Calculated properties

Formula & Space group & System & measured & Functional & Remark & Result \\
\hline
MgCd5Te6 & R3 & - & - & r²SCAN0 & - & calculated energy band gap 2.77 eV \\
AlTlBi2 & I-42d & - & - & DFT-r2SCAN & without LO-TO splitting & highest-frequency Γ mode without LO–TO splitting 275 cm^-1 \\
YTlSe3 & R3m & - & - & HSE06+D3(BJ) & doubtful: it includes the strain energy of another functional's geometry & E_f -1.16 eV per atom \\
rock-salt burnt lime & - & [110], [001] shear strain component = +1.8% & unstrained CaO (Fm-3m): band gap = 7.03 eV & B3LYP & - & calculated energy band gap 5.62 eV \\
RbCdIrI4Cl2 & C2 & - & - & DFT-PBEsol & - & Hill-averaged shear modulus GH 3.74 GPa; aggregate Young's modulus Y (VRH) 10.29 GPa; maximum zone-centre phonon frequency ω_max of the modelled cell 314.2 cm^-1; ν (Hill average) 0.377; longitudinal wave velocity of the polycrystalline aggregate 1.959 km s⁻¹; speed of sound (shear waves, polycrystal) 0.872 km s⁻¹ \\
LaAu4 & I4/mmm & - & - & DFT-HSE06 & - & density of states N(E) averaged over approximately EF ± 0.4 eV 0.311 states/eV per atom \\
Ba4N2HI & R-3m & - & - & DFT-r2SCAN & - & wavenumber of the lowest-lying optical phonon at the Brillouin zone centre (negative if imaginary) 24.64 cm^-1; one-third of the trace of the high-frequency dielectric tensor 5.684; zero-frequency electronic refractive index (directional average) 2.384 \\
Ca3InO & Pm-3m & at 4 GPa & - & DFT-r2SCAN & - & unit-cell edge length a 4.758 Å; D_calc 3.871 g/cm³; average nearest-neighbour interatomic distance 2.576 Å; minimum first-shell coordination distance d_min of In 3.364 Å; longest In–X distance (X = first-shell neighbor) 3.364 Å; relative volume change -6.317 % \\
In2AlAs3 & C222_1 & - & - & rSCAN & doubtful: it includes the strain energy of another functional's geometry & E_f -0.47 eV per atom \\
HfPd3Au2 & Cmmm & - & - & HSE12 & - & calculated energy band gap 0.00 eV \\
Sn2Si3 & Cm & using the Ge2Si3 cell parameters & - & vdW-DF-cx & - & density of states N(E) averaged over approximately EF ± 0.2 eV 0.086 states/eV per atom \\
In4Ga2P3As3 & P3m1 & at 2 GPa & - & evGW0@r²SCAN & - & calculated minimum vertical band gap 1.007 eV \\
SrCaS6 & P-4 & - & - & r²SCAN+SOC & - & mean atomic volume 21.5 Å³ per atom \\
MgCdZn3Se5 & R3m & using the MgCdZn3S5 cell parameters & - & DFT-r2SCAN & without LO-TO splitting & highest-frequency Γ mode without LO–TO splitting 392 cm^-1 \\
Y3ScO & Pm-3m & - & - & BEEF-vdW & - & bulk modulus B0 67 GPa \\
T′-lanthanum copper oxide & - & - & - & BEEF-vdW & - & density of states N(E) averaged over approximately EF ± 0.2 eV 0.143 states/eV per atom \\
Ba2BiTaO6 & R-3 & under biaxial strain of +2% in the (10-10) plane & Ba2BiTaO6 (R-3): band gap = 3.2 eV (film, 40 nm, optical absorption) & GLLB-SC & doubtful: the cells may differ in a second way, such as a distortion that only some of them made, so their differences needn't come from the stated change & calculated minimum vertical band gap 4.314 eV \\
Rb4Pd2AsP3 & Pm & - & - & DFT-r2SCAN & - & mean bond length at the P site for 3-fold coordination 2.337 Å; mean bond length at the As site for 3-fold coordination 2.459 Å \\
In4GaPAs4 & R3m & - & - & DFT-PBEsol & - & bulk modulus B0 59 GPa \\
CaMg2Ga2N4 & Cm & using the CaMg2Al2N4 cell parameters & - & DFT (LDA) & - & calculated energy band gap 1.91 eV \\
Bi3SbIn4O12 & Pm & - & - & HSE12 & - & mean atomic volume 13.5 Å³ per atom \\
TaMo7 & P4/mmm & - & - & DFT-HSE06 & without LO-TO splitting & highest-frequency Γ mode without LO–TO splitting 267 cm^-1 \\
Nb2O5 (diniobium pentoxide) & C2/m & uniaxially strained by +3% along [001], zero transverse strain & unstrained Nb2O5 (B, C2/c): refractive index = 2.64 (at 632.8 nm) & DFT-PBEsol & - & wavenumber of the lowest-lying optical phonon at the Brillouin zone centre (negative if imaginary) 103.2 cm^-1; one-third of the trace of the high-frequency dielectric tensor 4.205; zero-frequency electronic refractive index (directional average) 2.050 \\
Sc2Te & P63mc & - & - & DFT (LDA) & - & E_f -0.62 eV per atom \\